First-principles data

formula & space group & system & method & remark & result & expt. \\
\hline
CdV2O4 & Cmcm, orthorhombic & - & PET-OMat-S (machine-learned potential) & not the ground state; doubtful: it relaxed to a cell whose proportions differ from the given one's by over 8%; without LO-TO splitting & highest zone-center phonon 613 cm-1 & - \\
KInPo & P2_1/m, monoclinic & - & PBEsol & without LO-TO splitting & highest zone-center phonon 165 cm-1 & - \\
Nb2MnAu9 & P4/mmm & - & r2SCAN & doubtful & bulk modulus 147 GPa & - \\
ordered Sn0.2Ge0.4Si0.4 & Imm2, orthorhombic & +3% strain applied along the [100] axis & PBEsol & - & volume 24.1 Å³/atom & - \\
UPO & P4/nmm, tetragonal & - & r2SCAN & - & formation energy -2.14 eV/atom & - \\
C14H4S12 & P-1, triclinic & - & r²SCAN+D3(BJ) & - & electron effective mass 2.52 m_e & - \\
sodium metathioantimonite & C2/m, monoclinic & - & WC & - & volume 22.5 Å³/atom & NaSbS2 (P-1): volume = 23.95 Å³/atom (diffraction) \\
Sc3BP4 & R3m, rhombohedral & - & PET-MAD-S 1.6 (machine-learned potential) & - & formation energy -0.63 eV/atom & - \\
ruthenium tetracarbonyl & Ibam, orthorhombic & - & rev-vdW-DF2 & - & volume 15.3 Å³/atom & RuC4O4 (P21/c): volume = 16.04 Å³/atom (diffraction) \\
Fe3Ir3Co8 & Cmmm, orthorhombic & - & PBEsol & - & density of states within about 0.4 eV of the Fermi level 1.300 states/eV per atom; spin polarisation near the Fermi level -19.61 %; largest spin moment on one atom 2.550 μB & - \\
Ta2NbC3 & Cmmm, orthorhombic & - & PBEsol & - & density of states within about 0.4 eV of the Fermi level 0.316 states/eV per atom; energy relative to the Cmcm order 0.179 meV/atom & - \\
CaSb & P63/mmc & - & LDA & - & theoretical band gap 0.00 eV & - \\
C9H6AuClN3PS3 & P-1, triclinic & under 4 GPa & BLYP+D3(BJ) & - & theoretical band gap 2.73 eV & - \\
CrAu3 & Pm-3m, cubic & (001) biaxial strain, ε = -1% & LDA & doubtful & magnetocrystalline anisotropy (positive for an easy axis) 0.074 meV/atom & - \\
Ba2VO3H & Immm, orthorhombic & - & BEEF-vdW & - & magnetic moment 0.00 μB/atom & - \\
Pb2CdSnTe4 & R3m, rhombohedral & under 0.5 GPa & r2SCAN & - & volume 32.1 Å³/atom & - \\